| Crystal | Space group | System | Theory | Remark | Result | experimental value |
|---|---|---|---|---|---|---|
| MoHfFeAl intermetallic | P4mm, no. 99 | - | PBEsol | - | density of electronic states g(E) within roughly 0.2 eV on either side of the Fermi level 0.984 states/eV per atom; mean Fermi speed 2.310 10⁵ m/s; degree of spin polarisation around EF 34.24 %; highest spin moment of any atom 0.810 μB | - |
| scheelite LuNbO4 | I41/a | - | PBEsol | doubtful: the cell is unstable against strain in DFT | elastic modulus C11 281.9 GPa; elastic modulus C12 130.9 GPa; elastic modulus C13 73.05 GPa; elastic modulus C33 229.7 GPa; elastic modulus C44 32.98 GPa | - |
| CsRbNa2S2 | P4mm | - | PET-MAD-S 1.6 (machine-learned potential) | - | mean atomic volume 28.9 A^3/atom | - |
| Ge1 S3 Se1 Zn2 | Cm, no. 8 | - | r2SCAN+SOC | - | mean atomic volume 22.0 A^3/atom | - |
| ZnO | F-43m | - | Tersoff (force field) | - | mean atomic volume 11.8 A^3/atom | ZnO (P63mc): volume = 11.90 Å³/atom (293 K, diffraction) |
| L12 CrPt3 | Pm-3m | +2.25% biaxial strain in the (110) plane, other dimensions held | r2SCAN | without LO-TO splitting | highest-frequency Γ mode without LO–TO splitting 192 cm^-1 | - |
| lutetium vanadium oxide (LuVO4) | I4_1/a, no. 88 | using the ScVO4 cell parameters | DD-r2SCANH | - | computed band gap Eg 4.78 eV | unstrained LuVO4 (I41/amd): band gap = 3.8 eV (single crystal) |
| Cl4 Cs1 Ge1 Rb1 | I4mm, no. 107 | ε = +2% along [110], all other strain components zero | PET-MAD-S 1.6 (machine-learned potential) | without LO-TO splitting | highest-frequency Γ mode without LO–TO splitting 203 cm^-1 | - |
| Br2 O2 Sr2 Zn1 | C2/m, no. 12 | biaxially strained by +1% in the (100) plane | B3LYP+SOC | - | computed band gap Eg 5.42 eV | - |
| Hg1 Mg2 S1 Te2 | Imm2, no. 44 | - | PBEsol+D3(BJ) | - | enthalpy of formation -0.65 eV/atom | - |
| smithsonite (ZnCO3) | - | biaxially strained by -2% in the (11-20) plane | r2SCAN | - | strain perpendicular to the (11-20) plane 1.602 % | - |
| As2 Cu1 Ga3 Te2 | P-4m2, no. 115 | biaxially strained by +1% in the (110) plane | GW (G0W0 from r2SCAN) | - | computed band gap Eg 0.61 eV | - |